Simulation summary

TlInCl₆ [R3̄] by DFT-r2SCAN => average volume per atom 26 Å³ per atom
GaRuMnNb [F4̄3m], ε_biax = -1.5% in the (001) plane by DFT-PBEsol => average volume per atom 14 Å³ per atom
Au₂BaSi [P6₃/mmc] by DFT-HSE06 => average volume per atom 25 Å³ per atom
C10H10Cl4N2Pt [C2/m] by rVV10 => average volume per atom 12 Å³ per atom; vs experiment: volume 11.74 Å³/atom (173 K, diffraction)
V₂CaSrO₇ [C2] by r2SCANh => average volume per atom 15 Å³ per atom
Tl₂CaSe₂O₈ [R3̄m] by DFT-HSE06 => average volume per atom 17 Å³ per atom
BiNi₃ [I4/mmm] by DFT-PBEsol => average volume per atom 13 Å³ per atom
CsLiTeBr4Cl2 [C2], at 2 GPa by DFT-PBEsol => average volume per atom 31 Å³ per atom
Ni₃Ru₄Ir [P2/m] by DFT-PBEsol => average volume per atom 13 Å³ per atom
Al2PSb [Fdd2], I-42d order by SevenNet-0 (machine-learned potential) => average volume per atom 25 Å³ per atom
MoCo4Al5 [P4/mmm], -1% biaxial strain in the (100) plane by MACE-MPA-0 (machine-learned potential) => average volume per atom 12 Å³ per atom
CrNa₂O₄ [R3̄], ε_biax = -0.5% in the (0001) plane by DFT-PBEsol => average volume per atom 15 Å³ per atom; vs experiment: unstrained CrNa2O4 (Cmcm): volume 13.84 Å³/atom (diffraction)